Computed values

H4NF (space group P63mc)
functional: GGA-PBE
a: 4.445 Å
lattice parameter c: 7.214 Å
crystal density: 0.997 g/cm³
mean NN distance: 1.153 Å
experimental value: a = 4.439, c = 7.163 Å (wurtzite, X-ray diffraction), density = 1.01 g/cm³ (solid)

orthorhombic GaIn₃ (space group Cmmm), -4.5% isotropic strain within the (100) plane
functional: r²SCAN
a: 6.884 Å
b: 9.160 Å
lattice parameter c: 3.077 Å
crystal density: 7.090 g/cm³
mean NN distance: 3.077 Å
minimum first-shell distance around In: 3.077 Å

YReOs2Si2 (space group Cmmm), at 3 GPa
functional: GGA-PBE
a: 5.543 Å
b: 9.209 Å
lattice parameter c: 3.830 Å
crystal density: 12.09 g/cm³
mean NN distance: 2.563 Å
minimum first-shell distance around Os: 2.468 Å

HfZrS4 (space group P-3m1), -1.6% biaxial strain in the (0001) plane
functional: PBE+D3(BJ)
a: 3.559 Å
lattice parameter c: 11.53 Å
crystal density: 5.224 g/cm³
mean NN distance: 2.536 Å
minimum first-shell distance around Hf: 2.532 Å
largest Hf–ligand distance in the first coordination shell: 2.532 Å

monoclinic Cu₂InLaO₄ (space group C2/m), -2% isotropic strain within the (001) plane
functional: GGA-PBE
a: 11.46 Å
b: 3.570 Å
lattice parameter c: 6.359 Å
crystal density: 5.732 g/cm³
mean NN distance: 1.935 Å
minimum first-shell distance around In: 2.206 Å

rhombohedral C₇Ta₆Zr (space group R-3m), uniaxial strain ε = -1% along [0001]
functional: GGA-PBEsol
a: 3.168 Å
lattice parameter c: 53.67 Å
crystal density: 13.47 g/cm³
mean NN distance: 2.223 Å
minimum first-shell distance around C: 2.213 Å
largest C–ligand distance in the first coordination shell: 2.296 Å

monoclinic AlB₂N₃ (space group Cm)
functional: GGA-PBE
a: 5.824 Å
b: 2.640 Å
lattice parameter c: 7.055 Å
crystal density: 2.846 g/cm³
mean NN distance: 1.543 Å
conventional-cell β: 102.8 deg

antiperovskite Mn3PdN (space group Pm-3m), spins ferromagnetic
functional: GGA-PBE
a: 3.938 Å
crystal density: 7.757 g/cm³
mean NN distance: 2.132 Å
experimental value: Mn3PdN (Pm-3m): a = 3.98 Å (295 K)